Calculated properties

crystal  space group  case  method  remark  result  expt.
Nb9FeRu2  C2/m  -  r²SCAN  -  bulk modulus 209 GPa  -
In4NAs3  P3m1  at 4.5 GPa  r²SCAN  -  density of states within about 0.2 eV of the Fermi level 0.069 states/eV per atom  -
orthorhombic Ba2Zn4AlGaCd2  Amm2  -  PBEsol  -  calculated band gap 0.0 eV  -
cubic Mn3Ru  Pm-3m  -  PBEsol  doubtful  volume 11 Å³ per atom  -
BaAu2P4  Fddd  +2% biaxial strain in the (010) plane, other dimensions held  HISS  without LO-TO splitting  highest zone-center phonon 489 cm⁻¹  -
orthorhombic KNa2ZnH5  Immm  -1.5% (001) biaxial strain  WC  -  volume 13 Å³ per atom  -
orthorhombic Zr4RhCu  Cmmm  -  WC  -  formation energy -0.4 eV per atom  -
orthorhombic InGaAl2P4  Amm2  -  DD-RSH-CAM  -  calculated smallest direct gap 2.287 eV  -
tetragonal ZrAuSn2  P4/mmm  cell parameters taken from ZrAuGe2  PBEsol  -  density of states within about 0.2 eV of the Fermi level 0.473 states/eV per atom  -
rutile tin dioxide  P4_2/mnm  under uniaxial strain of +1.6% in the [110] direction  r²SCAN  -  lowest optical phonon at the zone centre (negative if imaginary) 126.6 cm⁻¹  -
tetragonal CuO (cupric oxide)  P4_2/mmc  +4.5% (100) biaxial strain  vdW-DF-cx  -  volume 11 Å³ per atom  unstrained CuO (C2/c): volume 10.11 Å³/atom (diffraction)
Rb2V2Br5Cl  Amm2  -  PBEsol  not the ground state  magnetic moment 0.6 μB per atom  -
ScY3Ag2  P4/mmm  -  HSE06  -  calculated band gap 0.0 eV  -
orthorhombic In4AuSb5  Imm2  cell parameters taken from In4GaSb5  PBEsol  -  lowest optical phonon at the zone centre (negative if imaginary) 19.32 cm⁻¹  -
NiAs-type SnCu  P63/mmc  +1.5% shear strain between [0001] and [11-20]  PBEsol  -  calculated band gap 0.0 eV  -
monoclinic In3GaPSb3  Pm  -  SOGGA  -  elastic Debye temperature 212.9 K  -
Nb4C3N  Fmm2  -  PBEsol  -  longitudinal speed of sound in a polycrystal 7.954 km/s; transverse speed of sound in a polycrystal 4.352 km/s; elastic Debye temperature 646.8 K  -
InAl3Ga2N6  Cm  -1.5% biaxial strain in the (001) plane  PET-OMAD-S+D3(BJ) (machine-learned potential)  -  energy relative to the unstrained cell 6.554 meV/atom; mean in-plane stress, positive in tension -6.339 GPa  -
trigonal AcScTeO6  P312  -  LDA  -  hole mass (harmonic mean over directions) 1.479 m_e  -
orthorhombic BaMg2O3  Immm  -  mTASK  -  calculated band gap 5.0 eV  -
trigonal RbLiHgF6  P312  -  PBEsol  -  volume 17 Å³ per atom  -
Nb2Ta2CN3  P3m1  on the lattice of Nb2Mo2CN3  HSE06  -  calculated band gap 0.0 eV  -
hexagonal KCaScF6  P-6  -  PBEsol  -  lowest optical phonon at the zone centre (negative if imaginary) 75.04 cm⁻¹; mean electronic relative permittivity 2.621; long-wavelength refractive index (mean over directions) 1.619; birefringence (extraordinary less ordinary index) 0.041  -
tetragonal WPtNi2  I-4m2  -  SG4  -  density of states within about 0.2 eV of the Fermi level 0.657 states/eV per atom; mean Fermi velocity 3.098 10⁵ m/s; Drude plasma energy (mean over directions) 3.877 eV; Drude plasma energy (in the basal plane) 4.462 eV; Drude plasma energy (along c) 2.300 eV; resistivity times mean free path, ρλ (mean over directions) 11.88 10⁻¹⁶ Ω m²  -
rhombohedral KMg2BO3Br2  R32  -  r2SCAN+D3(BJ)  -  calculated band gap 5.1 eV  -
rhombohedral Al5P4Sb  R3m  -  r²SCAN  without LO-TO splitting  highest zone-center phonon 468 cm⁻¹  -
monoclinic Pb5S4Se  C2/m  -  LDA  without LO-TO splitting  highest zone-center phonon 221 cm⁻¹  -
tetragonal CaPdIn5  P4/mmm  -  r²SCAN  -  formation energy -0.5 eV per atom  -
hexagonal gallium(III) sulfide  P6_1  +2% (0001) biaxial strain  HSE06  -  calculated smallest direct gap 2.911 eV  unstrained Ga2S3 (monoclinic, Cc): band gap 3.05 eV (single crystal, 300 K, thermoreflectance)
orthorhombic SiH3Cl (monochlorosilane)  Cmc2_1  P = 4 GPa  PET-OMAD-S+D3(BJ) (machine-learned potential)  -  volume 11 Å³ per atom  -
orthorhombic MgCd2Hg2S5  Imm2  -  PBEsol  -  electron effective mass 0.09 electron masses  -
cubic MnZrF6  Fm-3m  +0.5% biaxial strain in the (001) plane  PBEsol+DMFT  -  largest lasting moment of a d shell in the paramagnet 4.918 μB; largest instantaneous moment of a d shell 4.926 μB  -